Computed values

We ran SevenNet-l3i5 (machine-learned potential) on VTaCSi in R3m and found that its formation energy is -0.53 eV/atom.

We ran r2SCAN on AuAgPb3 in C2 (uniaxial [001] strain of -4.5%) and found that its calculated band gap is 0.00 eV.

When 2H-GaP (uniaxial [1-100] strain of +1.5%) is calculated with TASK, the hole mass (harmonic mean over directions) is 0.324 m_e. In experiments on unstrained GaP (F-43m), the hole mass is 0.5 m_e (mean value).

We ran PBE on AlPO4 in P6_3mc and found that its volume is 17.9 Å³/atom. Experimentally, AlPO4 (P3121) has a volume of 12.86 Å³/atom (diffraction).

We ran LDA on GeSSe in P3m1 and found that its volume is 20.1 Å³/atom.

We ran PBEsol on CoCu in Pm-3m and found that its density is 9.360 g/cm³, its mean distance to the nearest neighbour is 2.417 Å, its lattice constant a is 2.790 Å and its shortest distance from Cu to another atom is 2.417 Å.

We ran PBEsol on LuSi2NbO8 in I-4m2 and found that its elastic Debye temperature is 633.9 K.

We ran PBE0@PBE on a 2D form of BiSbSeTe2 (-3% equibiaxial in-plane strain) (remark: doubtful: the step to a band edge, which was taken from another method's bands, may not hold here) and found that its calculated band gap is 1.79 eV.

When Ga2SeS in P-6m2 (+2% uniaxial strain along [1-100]) is calculated with PBE+D3(BJ), the electron effective mass is 0.15 m_e.

We ran PBE on Ge3N4 in P31c (+1% uniaxial strain along [0001]) and found that its volume is 12.8 Å³/atom.

We ran PBE+D3(BJ) on Ga4SeS3 in P3m1 (-1.6% biaxial strain parallel to (0001)) and found that its lattice constant a is 3.591 Å, its lattice constant c is 15.71 Å, its density is 4.297 g/cm³, its mean distance to the nearest neighbour is 2.372 Å, its shortest distance from Ga to its first shell of neighbours is 2.350 Å and its longest distance from Ga to its first shell of neighbours is 2.455 Å.

We ran PBE on GeSc2Se2Te2 in Imm2 (remark: doubtful: the gap is so narrow that the bands may be inverted) and found that its hole mass (harmonic mean over directions) is 0.248 m_e.